DFT results

Fe3Au (Pm-3m) by PBEsol → atomic volume 12.8 A^3/atom
WVO4 (Cmmm, no. 65), +1% biaxial strain in the (010) plane by MACE-MPA-0 (machine-learned potential) (remark: doubtful: it relaxed to a cell whose proportions differ from the given one's by over 8%) → atomic volume 11.7 A^3/atom
InGaN2 (P-4m2), -2% uniaxial strain along [100] by GFN1-xTB (tight binding) → atomic volume 14.7 A^3/atom
magnesium metasilicate ilmenite by PBE → atomic volume 9.1 A^3/atom [observed: volume 8.75 Å³/atom (diffraction)]
LaRhGe3 (I4mm, no. 107) by PET-OMat-S (machine-learned potential) → atomic volume 20.3 A^3/atom
ZnTi2P2Cl2 (Cm, no. 8) by PET-OMat-S (machine-learned potential) → atomic volume 20.3 A^3/atom
CdHgCl2Br2 (P2_1/m, no. 11), +0.8% uniaxial strain along [010] by PBE+D3(BJ) → atomic volume 27.8 A^3/atom
Fe3Co3Ni2 (Pmmm, no. 47) by MEAM (force field) → atomic volume 11.3 A^3/atom